We ran hybrid DFT (HSE06) on CaBeMn<sub>3</sub>O<sub>8</sub> [R-3m] and found that its calculated minimum direct energy gap is 3.16 eV, its D<sub>calc</sub> is 4.29 g/cc and its energy relative to competing phases is 206 meV atom⁻¹. When V<sub>2</sub>Au<sub>3</sub>P<sub>3</sub> [C2/m] is calculated with r2SCAN+rVV10, the formation enthalpy is -0.42 eV/atom. When Mg<sub>2</sub>SiO<sub>4</sub> [P1] is calculated with DFT (r2SCAN), the volume per atom is 12.6 Å3/atom. In experiments on Mg2SiO4 (Pnma), the volume is 10.34 Å³/atom (diffraction). When NbV<sub>3</sub>Pd<sub>8</sub> [Pmmm] (double counting: fixed, bands: r2scan, kelvin: 600) is calculated with r2SCAN+DMFT at 600 K with a fixed double counting, paramagnetic, the DMFT gap in the paramagnetic phase is 0.0 eV, the mass enhancement m*/m from DFT+DMFT is 1.38, the DMFT Sommerfeld coefficient C<sub>el</sub>/T per formula unit is 30.7 mJ/(mol K²), the largest dynamically screened local magnetic moment along a single axis in the paramagnetic phase (DMFT) is 0.59 μB and the largest single-axis instantaneous local moment from dynamical mean-field theory is 2.05 μB. We ran DFT (r2SCAN) on NbMn3Al8 [Pmmm] and found that its bulk elastic modulus is 99 GPa. We ran DFT (r2SCAN) on the (321) surface of La3Rh3Sb4 [I-43d] and found that its surface energy per unit area is 0.90 J/m^2. When Y<sub>2</sub>Sb<sub>3</sub> [P4/nmm] (NM calculation) is calculated with r2SCAN+rVV10, the volume per atom is 28.3 Å3/atom. When W<sub>3</sub>CrPt<sub>8</sub> [Fmmm] is calculated with DFT (r2SCAN), the shear modulus μ is 135 GPa and the modulus of elasticity is 351 GPa. We ran DFT (r2SCAN) on Ge<sub>3</sub>WN<sub>6</sub> [P3m1] and found that its formation enthalpy is -0.25 eV/atom. We ran r2SCAN+U on LaNiInRuO6 [P2/c] and found that its largest local moment is 1.67 μB, its magnetization is 0.00 T and its magnetic energy difference ΔE = E<sub>other</sub> − E<sub>FM</sub> (lowest-energy other order) is -27 meV per magnetic atom. When Ba3YInSb4 [P21/m] is calculated with DFT (r2SCAN), the volume per atom is 37.7 Å3/atom. We ran DFT (r2SCAN) on the (031) Zn<sub>2</sub>Ti<sub>3</sub>O<sub>8</sub> surface [P2<sub>1</sub>/c] and found that its surface energy per unit area is 0.85 J/m^2. When Cu<sub>3</sub>ZnO<sub>4</sub> [Pm] is calculated with DFT (r2SCAN), the formation enthalpy is -0.92 eV/atom. When ordered Hf<sub>0.875</sub>Zr<sub>0.125</sub>C [Fm-3m] is calculated with DFT (r2SCAN), the D<sub>calc</sub> is 11.87 g/cc, the energy relative to competing phases is 1 meV atom⁻¹, the cohesive energy is 8.02 eV/atom and the density of states at the Fermi energy is 0.12 per eV per atom. When TiTaB<sub>4</sub> [Immm] is calculated with DFT (r2SCAN), the formation enthalpy is -0.94 eV/atom. We ran r2SCAN+rVV10 on MnFeSe<sub>2</sub>I [Pmmm] and found that its formation enthalpy is -0.32 eV/atom. We ran r2SCAN+U on CuCo<sub>3</sub>O<sub>4</sub> [Cmcm] and found that its magnetization is 0.30 T and its magnetic energy difference ΔE = E<sub>other</sub> − E<sub>FM</sub> (lowest-energy other order) is -78 meV per magnetic atom. When BiGa<sub>3</sub>O<sub>6</sub> [Cmc2<sub>1</sub>] is calculated with r2SCAN+rVV10, the formation enthalpy is -1.94 eV/atom. When InOsO<sub>4</sub> [P2/c] is calculated with DFT (r2SCAN), the magnetic moment is 0.00 Bohr magnetons per atom. When Ca<sub>2</sub>Fe<sub>2</sub>TaN<sub>5</sub> [C2] is calculated with DFT (r2SCAN), the volume per atom is 13.5 Å3/atom. When TlBiO<sub>4</sub> [P2<sub>1</sub>/c] is calculated with DFT (r2SCAN), the α<sub>V</sub>/3 at 300 K (r2SCAN, full QHA) is 4.4 ×10⁻⁶ K⁻¹ and the r²SCAN fraction of the positive part of CTE(300 K) compensated by modes with γ<sub>i</sub> < 0 is 25 %. We ran r2SCAN+rVV10 on Au2HfS3 [P21/m] and found that its D<sub>calc</sub> is 8.59 g/cc, its energy relative to competing phases is 41 meV atom⁻¹, its cohesive energy is 4.81 eV/atom and its density of states at the Fermi energy is 0.07 per eV per atom. When BaLaMnF<sub>7</sub> [P2<sub>1</sub>2<sub>1</sub>2<sub>1</sub>] is calculated with r2SCAN+U, the formation enthalpy is -3.94 eV/atom. When Y<sub>4</sub>O<sub>5</sub> [C2] is calculated with r2SCAN+rVV10, the volume per atom is 16.7 Å3/atom. When Ba<sub>3</sub>Mg<sub>2</sub>In<sub>3</sub> [Cmcm] is calculated with DFT (r2SCAN), the volume per atom is 35.4 Å3/atom. When Pd2VSe6 [P-3m1] is calculated with DFT (r2SCAN), the formation enthalpy is -0.45 eV/atom. When the (10-12) HfTiCr<sub>2</sub>Ge<sub>2</sub> surface [P-62m] is calculated with DFT (r2SCAN), the surface energy per unit area is 2.02 J/m^2. We ran DFT-PBEsol on Ti<sub>13</sub>Mn<sub>5</sub>Cu<sub>6</sub>O<sub>4</sub> [R-3m] (compare: mixture) and found that its E<sub>g</sub> (PBEsol) is 0.00 eV. We ran DFT (r2SCAN) on VCr<sub>3</sub>Ni<sub>3</sub> [P-6m2] and found that its formation enthalpy is 0.21 eV/atom. When MnFe<sub>4</sub>N<sub>5</sub> [I-4m2] is calculated with r2SCAN+DMFT at 600 K, the magnetic-ion contribution to the states at the poorer edge of the DMFT gap (0 if there is no gap or a wide band sets it) is 0.00 %. When La<sub>2</sub>MgSnTe<sub>6</sub> [P2<sub>1</sub>/m] is calculated with r2SCAN+rVV10, the calculated E<sub>gap</sub> is 0.00 eV. When Cs<sub>2</sub>Au<sub>2</sub>Sn [P4<sub>2</sub>/mmc] is calculated with DFT (r2SCAN), the formation enthalpy is -0.26 eV/atom.